compound	space group	functional	volume [Å³ per atom]	lab value
InCdMg6	P-6m2, no. 187	r2SCAN meta-GGA	21.8	-
Ba4In2O7	Cmcm	r2SCAN+rVV10	18.7	-
Al3MnZn2S8	R-3m, no. 166	r2SCAN meta-GGA	18.1	-
PtPd2P	Pnma, no. 62	r2SCAN meta-GGA	14.8	-
AlNi2O4	Imma, no. 74	r2SCAN+U	9.5	-
Ho2Al	Pnma	r2SCAN meta-GGA	25.7	-
VFe2S3	P21/m, no. 11	r2SCAN+rVV10	17.7	-
La3Cu2In7	R-3m	r2SCAN meta-GGA	24.3	-
Ag3TeS3Br	R3m, no. 160	r2SCAN+rVV10	25.1	-
Mg2Ni4Ga3	Cmce	r2SCAN meta-GGA	13.9	-
Fe4Ti2O9	P1	r2SCAN+U	10.4	-
NpKF4	Cmmm, no. 65	r2SCAN+U	16.9	-
ScGaAl	Pnma	r2SCAN meta-GGA	18.0	-
Rh3Ti5	P4/mmm, no. 123	r2SCAN meta-GGA	15.1	-
Co4Fe3Ti	Pmmm, no. 47	r2SCAN meta-GGA	11.9	-
PuBr2	P63mc	r2SCAN+rVV10	30.5	-
Co3Cr	I4/mmm, no. 139	r2SCAN meta-GGA	11.1	-
cesium praseodymium sulfate (CsPr(SO4)2)	Pnna, no. 52	r2SCAN meta-GGA	15.6	volume = 15.23 Å³/atom (diffraction)
NaFePO4F	Pbcn, no. 60	r2SCAN+U	12.8	volume = 12.87 Å³/atom (293 K, diffraction)
AgTe2F9	P-1	r2SCAN meta-GGA	14.9	-
CuP2TeO8	P21/m, no. 11	r2SCAN meta-GGA	12.7	-
Ni3Li2F8	C2/m, no. 12	r2SCAN+U	11.1	-
Cs3Na2HgF9	P-3m1	r2SCAN meta-GGA	18.2	-
Na3OsBr8	C222	r2SCAN+rVV10	29.7	-